Compound  Space group  System  lab value  Method  Volume [Å³ per atom]
Sr₂HfPtO₆  C2/m, no. 12  at 5 GPa  -  MACE-MPA-0 (machine-learned potential)  12.9
La₃CuN₃  P4/mmm, no. 123  -  -  r2SCAN  17.7
CoPt3Ti3Al  C222  -  -  PBEsol  14.5
CdLa₂MnO₆  R3̄, no. 148  -  -  MACE-MPA-0 (machine-learned potential)  13.3
CaAg₆Ge₂  P4/mmm, no. 123  +2% isotropic strain within the (001) plane  -  PBEsol  18.8
hexachlorobenzene (C₆Cl₆)  -  -0.5% isotropic strain within the (100) plane  -  r²SCAN+D3(BJ)  18.2
CsCl-type SrSe  -  -  SrSe (Fm-3m): volume 30.23 Å³/atom (diffraction)  PET-OMat-S+D3(BJ) (machine-learned potential)  26.8
Ni5Ag4  I4/mmm  -  -  PET-OMat-S (machine-learned potential)  13.8
Au2CdTe2  P21/m  -  -  r2SCAN  24.6
Os₄Al  I4/m, no. 87  -  -  PBEsol  14.0
CuIn₆Sb₂  P6̄2m, no. 189  P6̄2m ordering, 50% unlike pairs  -  PBEsol  24.4
Sb4S3Se2Te  P3m1  -1.5% uniaxial strain along [1-100]  -  HSE06+D3  26.8